Task: estimate the PBE+D3(BJ) result for Mg<sub>4</sub>SO<sub>3</sub> in Pm-3m, cubic.
Answer: calculated band-gap energy 3.69 eV

Task: estimate the HSE06@PBE result for the (11-20) surface of Ca2SeTe in R3m (7.1 Å film).
Answer: electron affinity 2.36 eV

Q: What does PBE+D3(BJ) give for a sheet of BiSbSe<sub>2</sub>Te in R3m, rhombohedral (layer count 2)?
A: The electron affinity is 4.74 eV.

Task: estimate the DFT (PBE) result for the (100) face of NiSi<sub>2</sub> in I4/mcm, tetragonal (5.5 Å thick layer).
Answer: electronic density of states near the Fermi level (within about 0.2 eV) 0.287 states/eV per atom

Task: estimate the DFT (PBEsol) result for PbSn<sub>3</sub>Se<sub>4</sub> in Pm-3m, cubic.
Answer: energy relative to the composition-weighted average of PbSe and SnSe in their Fm-3m forms 5.819 meV atom⁻¹

Task: estimate the PBE0 result for neutral antisite germanium on the silicon sublattice (site 1 of 2) in SnGe<sub>9</sub>Si<sub>2</sub> in P3m1, trigonal (supercell of 36 atoms) (remark: doubtful).
Answer: calculated largest energy gap near the Fermi level 0.583 eV and calculated highest occupied to lowest unoccupied eigenvalue gap 0.583 eV

Q: What does PBE0@PBE give for Ba2ZrSnO6 in Fm-3m?
A: The calculated band-gap energy is 6.68 eV.
Measurements on BaZr0.5Sn0.5O3 (alloy, Pm-3m) find a band gap of 4.2 eV (UV-vis diffuse reflectance at room temperature).

Q: What does r2SCAN+rVV10 give for C40 NbSi<sub>2</sub> in P6<sub>2</sub>22, hexagonal?
A: The electronic density of states near the Fermi level (within about 0.2 eV) is 0.365 states/eV per atom.

Task: estimate the r2SCAN+rVV10 result for MoWSeTeS<sub>2</sub> in P3m1, trigonal.
Answer: energy relative to the composition-weighted average of WMoSeTe<sub>3</sub> and WMoSeS<sub>3</sub> in their P3m1 forms 19.10 meV atom⁻¹

Task: estimate the r2SCAN meta-GGA result for a neutral oxygen interstitial in WC-type NbN (36-atom simulation cell, -0.5% equibiaxial strain parallel to (0001)).
Answer: electronic density of states near the Fermi level (within about 0.4 eV) 0.077 states/eV per atom

Task: estimate the DFT (PBE) result for the (11-20) face of rosiaite-type PbSb<sub>2</sub>O<sub>6</sub> (10.8 Å thick layer).
Answer: γ<sub>surf</sub> 0.88 J/m2

Task: estimate the rVV10 result for a sheet of MnFeSSe in Pmm2 (1 layer) (remark: doubtful).
Answer: cleavage energy 0.47 J/m2

Task: estimate the DFT (PBEsol) result for the (001) face of TiN (4.2 Å thick layer).
Answer: work function 2.65 eV
When TiN (Fm-3m) is measured, the work function is 4.5 eV.

Q: What does DFT (PBE) give for a (100) film of LiAl3 (about 10 Å thick, with Mg for the outermost Al)?
A: The calculated band-gap energy is 0.00 eV.

Task: estimate the WC result for the (11-20) surface of SrZrO2 in R3m (7.3 Å film) (remark: doubtful: it includes the strain energy of another functional's geometry).
Answer: γ<sub>surf</sub> 0.49 J/m2

Q: What does DFT (PBEsol) give for a sheet of FeSe in P4/nmm, tetragonal (1-layer slab) (remark: doubtful)?
A: The electronic density of states near the Fermi level (within about 0.2 eV) is 0.723 states/eV per atom.